Compound & Symmetry & System & lab value & Functional & Remark & Result \\
\hline
Ti4Ge2SnPb & P2/m & - & - & PBEsol & - & lowest optical phonon frequency at Γ (imaginary shown as negative) 39.67 1/cm \\
CeN & Fm$\bar{3}$m & -1% biaxial strain in the (111) plane & unstrained CeN (Fm-3m): volume 15.73 Å³/atom (diffraction) & PBEsol & - & atomic volume 15 Å³/atom \\
As2InSe4Cl & C2/m & - & - & PBEsol & without LO-TO splitting & maximum zone-center phonon frequency (no LO-TO splitting) 227 1/cm \\
Nb3Ni2 & P63/mmc & - & - & r2SCAN & - & atomic volume 16 Å³/atom \\
Pt$_{4}$CuZn$_{3}$ & I4/mmm & - & - & r2SCAN & - & unit cell dimension a 4.016 Å; unit-cell edge length c 13.90 Å; density 15.40 g/cc; mean nearest-neighbour (NN) spacing 2.652 Å; shortest Pt–neighbor distance in the first coordination shell 2.651 Å; longest center-to-vertex distance in the Pt coordination polyhedron 2.840 Å \\
Ta$_{3}$Ni$_{5}$ & Cmmm & - & - & PET-OMat-S (machine-learned potential) & - & lowest optical phonon frequency at Γ (imaginary shown as negative) 96.73 1/cm \\
KTlI$_{2}$ & R$\bar{3}$m & - & - & N12 & - & formation energy -1.0 eV/atom \\
CuAu-ordered CuInS$_{2}$ & - & - & CuInS2 (I-42d): volume 21.22 Å³/atom (diffraction) & vdW-DF2 & - & atomic volume 24 Å³/atom \\
VMo$_{8}$ & I4/mmm & - & - & HSE03 & - & density of states N(E) averaged over approximately E$_{F}$ ± 0.2 eV 0.442 states/eV per atom \\
Sc4FeCo & P4/mmm & - & - & BEEF-vdW & - & R(589 nm) 51.12 %; RI at 589 nm 3.133; imaginary part of the refractive index at 589 nm 2.925; RI at 193 nm 0.814; imaginary part of the refractive index at 193 nm 1.745 \\
AuAsSe & P2$_{1}$/m & - & - & r2SCAN & - & shortest Se–neighbor distance in the first coordination shell 2.607 Å \\
InSiTe$_{3}$ & - & freestanding sheet & - & LDA & doubtful & harmonic mean of the directional hole effective masses 0.281 m₀ \\
Ni$_{2}$Co$_{4}$Al$_{3}$ & P$\bar{3}$m1 & - & - & EAM (force field) & - & VRH shear modulus G 46.88 GPa; Young's modulus (Voigt–Reuss–Hill average) 127.2 GPa; elastic constant C$_{11}$ 243.4 GPa; elastic constant C$_{12}$ 113.0 GPa; elastic constant C$_{13}$ 92.08 GPa; elastic constant C$_{33}$ 251.4 GPa \\
ReFe2Al & F-43m & - & - & r2SCAN+SOC & - & magnetization M 1.2 Bohr magnetons per atom \\
CClF$_{3}$ & Cmc2$_{1}$ & - & - & optB88-vdW & - & atomic volume 15 Å³/atom \\
ZrCoPtAl & F$\bar{4}$3m & - & - & r2SCAN & - & density 9.876 g/cc; mean nearest-neighbour (NN) spacing 2.729 Å; unit cell dimension a 6.302 Å; mean distance between the zirconium site and the 8 closest atoms 2.729 Å \\